First-principles data

rev-vdW-DF2 gives a neutral Zn-on-Ru antisite in RuPtZnAl in F-43m (32-atom cell) a density of states within about 0.4 eV of the Fermi level of 0.259 states/eV per atom.

optB86b-vdW predicts that a Sn-on-Ge substitution (Sn_Ge) (4-fold site) in lanthanum rhodium zinc germanide La2Rh4ZnGe3 in C222 (1 in 9) has a density of states within about 0.4 eV of the Fermi level of 0.624 states/eV per atom.

HSE06 gives a neutral Sc vacancy (V_Sc) in Sc-Pd-Ag compound ScPdAg in Cmcm (36-atom cell) a density of states within about 0.4 eV of the Fermi level of 0.379 states/eV per atom.

LDA predicts that a neutral Sc-on-Bi antisite (Sc_Bi) in Sc-Cu-Bi compound Sc2Cu2Bi in P4/mbm (30-atom cell) has a density of states within about 0.4 eV of the Fermi level of 0.715 states/eV per atom.

r2SCAN-L gives a neutral Pt vacancy (V_Pt) (site 2 of 2) in platinum palladium sulfide Pt4PdS8 in R-3m (26-atom cell) a density of states within about 0.4 eV of the Fermi level of 0.226 states/eV per atom.

PBEsol predicts that a Sn-on-Ge substitution (Sn_Ge) (site 3 of 6) in Ge6Si3C in Cm (1 in 18) (remark: doubtful: it relaxed to a cell whose proportions differ from the given one's by over 8%) has a density of states within about 0.4 eV of the Fermi level of 0.083 states/eV per atom.

PBEsol predicts that a Sc-on-Hf substitution (Sc_Hf) in C14 HfFe2 in P6_3/mmc (1 in 12) has a density of states within about 0.4 eV of the Fermi level of 0.957 states/eV per atom, a spin polarisation near the Fermi level of -7.20 %, a net spin moment of the cell of 33.17 μB and a largest spin moment on one atom of 1.676 μB.

r2SCAN+D3(BJ)-ATM gives LaAu3In4 in P4/mmm a density of states within about 0.4 eV of the Fermi level of 0.410 states/eV per atom.

r2SCAN+SOC predicts that a Ga-on-Mo substitution (Ga_Mo) in A15 Mo3Pt (1 in 24) has a density of states within about 0.4 eV of the Fermi level of 0.923 states/eV per atom.

PBEsol predicts that the Co-Fe-Al compound Co2FeAl in Fm-3m has a density of states within about 0.4 eV of the Fermi level of 0.480 states/eV per atom, a spin polarisation near the Fermi level of -10.38 % and a largest spin moment on one atom of 2.684 μB. Experiment gives CoFe0.5Al0.5 (Pm-3m) an ordered moment of 2.68 μB (film, 10 nm, for Fe, 300 K, XMCD sum rules).

r2SCAN gives a neutral Pd vacancy (V_Pd) (next to 5 Au, 4 Pd and 3 Sc) in Sc-Pd-Au compound Sc2Pd5Au5 in C2/m (36-atom cell) a density of states within about 0.4 eV of the Fermi level of 0.307 states/eV per atom.

HSE06 predicts that Mg2IrZn2 in C2/c has a density of states within about 0.4 eV of the Fermi level of 0.279 states/eV per atom.

PBEsol predicts that LaMn4Al8 in C2/m (remark: not the ground state) has a density of states within about 0.4 eV of the Fermi level of 0.743 states/eV per atom, a spin polarisation near the Fermi level of -10.61 % and a largest spin moment on one atom of 2.169 μB.

N12 predicts that the scandium titanium carbide Sc8TiC6 in P1 (far pair) has a density of states within about 0.4 eV of the Fermi level of 0.690 states/eV per atom.

r2SCAN gives a neutral N vacancy (V_N) (next to 6 Ta) in tantalum niobium nitride Ta2NbN3 in P6_3/mmc (48-atom cell) a density of states within about 0.4 eV of the Fermi level of 0.293 states/eV per atom.

HSE06 predicts that Fe substituting for Ni in MnNiSn in F-43m (1 in 8) has a density of states within about 0.4 eV of the Fermi level of 0.407 states/eV per atom, a spin polarisation near the Fermi level of -17.19 %, a net spin moment of the cell of 33.61 μB and a largest spin moment on one atom of 4.136 μB.

r2SCAN gives La2RuNi3 in R-3m a density of states within about 0.4 eV of the Fermi level of 0.757 states/eV per atom.

r2SCAN predicts that the neutral Y self-interstitial (Y_i) in La-Y-Sc compound LaYSc6 in P-6m2 (24-atom cell) has a density of states within about 0.4 eV of the Fermi level of 1.379 states/eV per atom.

AM05 gives AlB2-type MgB2 a density of states within about 0.4 eV of the Fermi level of 0.220 states/eV per atom.

HSE06 gives orthorhombic TiNiSi a density of states within about 0.4 eV of the Fermi level of 0.230 states/eV per atom.

PBEsol gives the Mg-Fe-Cu-In compound Mg2FeCu7In2 in P2_1 (middle pair) a density of states within about 0.4 eV of the Fermi level of 0.528 states/eV per atom, a spin polarisation near the Fermi level of -20.92 %, a net spin moment of the cell of 5.19 μB and a largest spin moment on one atom of 2.552 μB.

r2SCAN predicts that the Mg-Pd-In compound MgPd4In3 in I4/mmm has a density of states within about 0.4 eV of the Fermi level of 0.326 states/eV per atom.

HSEsol predicts that a neutral Mo-on-W antisite (Mo_W) (next to 2 Mo and 6 W) in W-Mo compound W8Mo in I4/mmm (27-atom cell) has a density of states within about 0.4 eV of the Fermi level of 0.388 states/eV per atom.

r2SCAN predicts that a neutral Gd vacancy (V_Gd) in C15 GdNi2 (24-atom cell) has a density of states within about 0.4 eV of the Fermi level of 0.752 states/eV per atom, a spin polarisation near the Fermi level of 30.30 %, a net spin moment of the cell of 48.59 μB and a largest spin moment on one atom of 7.191 μB.